r2SCAN meta-GGA predicts that Mo substituting for Ga in Ga2S2Te (space group I41md) (1 in 16) (remark: doubtful: the run may have ended in a false, metastable or unconverged electronic or spin state) has a calculated maximum gap around the Fermi energy of 0.473 eV and a calculated HOMO-LUMO energy gap ΔEHL of 0.427 eV.
BEEF-vdW predicts that a neutral O vacancy (next to 1 Pd) in Ra2PdO3 (space group Immm) (30-atom cell) has a calculated maximum gap around the Fermi energy of 0.239 eV and a calculated HOMO-LUMO energy gap ΔEHL of 0.239 eV.
HSE06 hybrid DFT predicts that ordered Sn0.125Ge0.25Si0.625 (space group I-42m) has a calculated maximum gap around the Fermi energy of 1.061 eV and a calculated HOMO-LUMO energy gap ΔEHL of 1.061 eV.
DD-RSH-CAM predicts that the As_Se defect in MgAl2Se4 (space group I-4) (1 out of 20) (remark: doubtful) has a calculated maximum gap around the Fermi energy of 2.468 eV.
DSH predicts that Cs substituting for Rb in RbBaBr3 (space group Pmmn) (1 in 6) has a calculated maximum gap around the Fermi energy of 7.207 eV and a calculated HOMO-LUMO energy gap ΔEHL of 7.207 eV.
DFT-LDA predicts that InAl5AsSb5 (space group P3m1) has a calculated maximum gap around the Fermi energy of 0.379 eV and a calculated HOMO-LUMO energy gap ΔEHL of 0.379 eV.
Experiment gives undoped Cu2ZnGeS4 (stannite, I-42m) a band gap of 2.25 eV (300 K, direct). EV93 gives the Ag_Cu defect in stannite copper zinc germanium sulfide (1 out of 8) a calculated maximum gap around the Fermi energy of 0.820 eV and a calculated HOMO-LUMO energy gap ΔEHL of 0.820 eV.
r2SCAN+D3(BJ)-ATM predicts that ordered In0.75Ga0.25Te0.5Se0.5 (space group Pm) has a calculated maximum gap around the Fermi energy of 0.637 eV and a calculated HOMO-LUMO energy gap ΔEHL of 0.637 eV.
Experimentally, undoped BeO (wurtzite, P63mc) has a band gap of 10.6 eV. DSH predicts that Si substituting for Be in BeO (space group P42/mnm) (1 in 16) has a calculated maximum gap around the Fermi energy of 6.044 eV and a calculated HOMO-LUMO energy gap ΔEHL of 6.044 eV.
Measurements on undoped SnS1.6Se0.4 (alloy, P-3m1) find an optical gap of 1.9 eV (300 K, piezoreflectance). DFT-LDA gives the Br_S defect (site 3 of 4) in ordered SnS1.6Se0.4 (space group P-3m1) (1 out of 24) (remark: doubtful) a calculated maximum gap around the Fermi energy of 0.418 eV.
vdW-DF-C09 gives ordered ScTa0.5Nb0.5O4 (space group C2) a calculated maximum gap around the Fermi energy of 3.338 eV and a calculated HOMO-LUMO energy gap ΔEHL of 3.338 eV.
HSE06 hybrid DFT predicts that the Sb_Se defect (site 4 of 4) in MgPb7Se8 (space group C2/m) (12.5% Sb doping) has a calculated maximum gap around the Fermi energy of 0.344 eV and a calculated HOMO-LUMO energy gap ΔEHL of 0.000 eV.